Simulation summary

[HSE06+D3(BJ)] orthorhombic H₄Hg₂As₂BrCl (space group Pmm2): theoretical band gap = 2.97 eV
[rev-vdW-DF2] In4Ga2Te3Se3 (space group P3m1), at 2 GPa: theoretical band gap = 0.16 eV
[PBEsol] tetragonal Ta₄P₅ (space group I4/m): theoretical band gap = 0.00 eV
[HSE12s] rhombohedral lanthanum aluminium oxide (space group R3̄c), sheared by +1.5% between the [0001] and [112̄0] axes: theoretical band gap = 5.32 eV; vs experiment: unstrained LaAlO3 (rhombohedral perovskite, R-3c): band gap = 5.5 eV (single crystal, 300 K, VUV optical absorption)
[WC] tetragonal Ni₃Co₄Ga (space group P4/mmm): theoretical band gap = 0.00 eV
[SCAN0] tetragonal Sr₂TeSe (space group P4/mmm): theoretical band gap = 2.45 eV
[HSE06] BaCaTaNbO6 (space group F-43m), on the lattice of BaSrTaNbO6: theoretical band gap = 0.00 eV
[HSE06] hexagonal ZrFe₂Sb (space group P6₃/mmc) (remark: not the ground state): theoretical band gap = 0.00 eV